DFT results

formula & space group & theory & volume [Å³ per atom] & measured \\
\hline
orthorhombic MgSi$_5$ & Pbcm & r²SCAN & 20.6 & - \\
ZrReB4 & Cmmm & r²SCAN & 9.7 & - \\
tetragonal BaC$_2$ & P4$_2$/mnm & r²SCAN+rVV10 & 24.4 & - \\
Fe4Ge3Si & R3 & r²SCAN & 12.3 & - \\
monoclinic Hf$_2$TiN$_4$ & C2/m & r²SCAN & 11.1 & - \\
triclinic Cu$_9$Mg$_8$Fe$_3$Sb$_4$O$_{27}$ & P1 & r²SCAN+U & 11.6 & - \\
LaAu2InO4 & P-1 & r²SCAN & 15.6 & - \\
Ta2Ni8Cu2Zn5Al3 & P4mm & r²SCAN & 12.4 & - \\
monoclinic Al$_5$BiP$_4$ & P2$_1$ & r²SCAN+rVV10 & 22.2 & - \\
tetragonal Sc$_6$Ir$_2$B & P4/mmm & r²SCAN & 19.1 & - \\
LaGa3O3 & P-1 & r²SCAN & 13.9 & - \\
orthorhombic Y$_4$GaN$_5$ & Pmn2$_1$ & r²SCAN & 13.7 & - \\
rhombohedral SnSbTe & R$\bar{3}$m & r²SCAN+rVV10 & 34.4 & - \\
Ni2SiO4 & Imma & r²SCAN+U & 9.5 & Ni2SiO4 (Pnma): volume 10.10 Å³/atom (298 K, diffraction) \\
monoclinic SbAs$_3$ & C2/m & r²SCAN+rVV10 & 25.5 & - \\
LaNi6Si4 & P-6m2 & r²SCAN & 13.0 & - \\
Mn3MoN4 & P63/mmc & r²SCAN & 9.6 & - \\
orthorhombic La$_2$AlWN$_5$ & Imm2 & r²SCAN & 14.4 & - \\
orthorhombic Sc$_4$MgSi$_2$ & Cmcm & r²SCAN & 21.3 & - \\
cubic Ta$_3$VNi$_8$Ga$_4$ & Pm$\bar{3}$m & r²SCAN & 12.7 & - \\
MnAlSi & Pnma & r²SCAN & 11.8 & - \\
cubic AgNbF$_6$ & Fm$\bar{3}$m & r²SCAN & 20.5 & - \\
rhombohedral B$_{34}$O$_9$S$_{28}$ & R3 & r²SCAN+rVV10 & 13.2 & - \\
tetragonal TiCoPd$_2$ & P4mm & GGA-PBEsol & 13.4 & - \\